DFT results

| Crystal | Symmetry | Functional | Result | observed |
|---|---|---|---|---|
| YTaGe | No. 129 | r2SCAN | unit-cell parameter a 4.028 angstrom; lattice constant c 7.793 angstrom | - |
| RuN2 | Pnnm | r2SCAN | unit-cell parameter a 4.066 angstrom; cell parameter along the b axis 4.887 angstrom; lattice constant c 2.710 angstrom | a = 4.073, b = 4.888, c = 2.707 Å (on the paper's own axes) |